DFT results

We ran PET-OMAD-S (machine-learned potential) on the (1 1 0) facet of Ti2ZrCN2 (I4/mmm, no. 139) (4.4 Å film) and found that its surface energy is 1.40 J/m². When the (1 0 1) facet of KFe2As2 (I4/mmm, no. 139) (7.1 Å film) is calculated with DFT-PBE (remark: doubtful: it includes the strain energy of another functional's geometry), the surface energy is 0.84 J/m². We ran rev-vdW-DF2 on the (10-10) facet of titanium monoselenide (P6_3/mmc, no. 194) (11.6 Å film) and found that its density of states within about 0.2 eV of the Fermi level is 0.942 states/eV per atom. When the (11-20) surface of alpha-LiGaO2 (R-3m) (7.2 Å film) is calculated with SevenNet-l3i5 (machine-learned potential), the surface energy is 1.39 J/m². When Al2Cu (P-3m1, no. 164) is calculated with optB88-vdW, the density of states within about 0.2 eV of the Fermi level is 0.228 states/eV per atom and the mean Fermi velocity is 10.49 10⁵ m/s. When TiRuSi (Pnma, no. 62) is calculated with PET-OMat-S (machine-learned potential), the volume is 14.6 Å³ per atom. When TiRuSi (Ima2) is measured, the volume is 14.16 Å³/atom (diffraction). We ran DFT-r2SCAN on Hf6CN5 (C2/m, no. 12) and found that its energy of formation is -1.89 eV per atom. When a two-dimensional (2D) nanosheet of TiMoS4 (Pm, no. 6) (2 layers) is calculated with PBE+D3(BJ), the theoretical band gap is 0.00 eV. When selenium (Pm-3m, no. 221) is calculated with LAK, the density of states within about 0.4 eV of the Fermi level is 0.512 states/eV per atom. When the (1 1 1) facet of Al3Co (Pm-3m, no. 221) (8.6 Å film) is calculated with MEAM (force field), the surface energy is 1.15 J/m². When PdAuSn2 (P-3m1, no. 164) is calculated with DFT-PBE, the density of states within about 0.2 eV of the Fermi level is 0.327 states/eV per atom and the mean Fermi velocity is 10.27 10⁵ m/s. When Cd3Zn2S4Se (Cm, no. 8) is calculated with HSE06@PBE, the theoretical widest gap near the Fermi level is 1.464 eV and the theoretical gap between filled and empty levels is 1.464 eV.